Computed values

At the VASP (PBEsol) level, H in W with 20 ppm of Ti impurities at 280 °C shows a migration barrier ΔE_m of 0.151 eV, a trap binding energy (E_B) of 0.294 eV and a log₁₀ of the apparent diffusion constant in m²·s⁻¹ of -8.436. According to r2SCAN meta-GGA, ZnIr₄B₃ (Pmmm) has a mean atomic volume of 11.8 A^3/atom. At the HSE06 hybrid DFT level, TaTl₂CsTe₄ (I4̄2m) shows a calculated smallest valence-to-conduction band separation at the same k-point of 2.42 eV. According to HSE06 hybrid DFT, CsNO₂ (Cmcm) has a calculated smallest valence-to-conduction band separation at the same k-point of 4.43 eV. According to r2SCAN+rVV10, β-Be₃N₂ has a mean atomic volume of 6.8 A^3/atom. Measurements on Be3N2 (Ia-3) find a volume of 6.75 Å³/atom (diffraction). According to r2SCAN meta-GGA, HoNi4Sb2 (P42/mnm) has a mean atomic volume of 15.9 A^3/atom. According to HSE (33% exact exchange) defect energies in mass action, 10^17.5 cm⁻³ Na-doped SnSe from growth at 480 °C and anion share 1 has a log₁₀ of the valence-band hole concentration in cm⁻³ of 18.94, a log10 of the compensating charge concentration in cm⁻³ of 13.87 and a chemical potential excess over saturation of -0.385 eV. According to r2SCAN meta-GGA, AuNi₂Mg₃La₃ (Pnma) has a density ρ of 6.45 g cm⁻³, a formation energy ΔE_cp relative to the most competing phases of 19 meV per atom, an E_coh per atom of 3.66 eV atom⁻¹ and a DOS at E_F of 0.62 per eV per atom. According to r2SCAN+rVV10, CaV2O6 (C2/m) has a net magnetic moment μ of 0.00 Bohr magnetons per atom. According to r2SCAN+rVV10, Bi₂PbO₆ (P312) has a formation enthalpy of -1.08 eV atom⁻¹. At the r2SCAN meta-GGA level, Mg₂AlO₅B (P2/m) shows a formation enthalpy of -2.95 eV atom⁻¹. According to the learned potential PET-OMATPES, at its own relaxed structure and not DFT's, HgNi₄La (F4̄3m) has a MLIP-relaxed volume of 15.16 A^3/atom, a formation energy ΔE_f with structures relaxed and evaluated by a machine-learned interatomic potential of -0.189 eV atom⁻¹ and a MLIP energy above competing phases (MLIP-relaxed structures) of 84 meV per atom.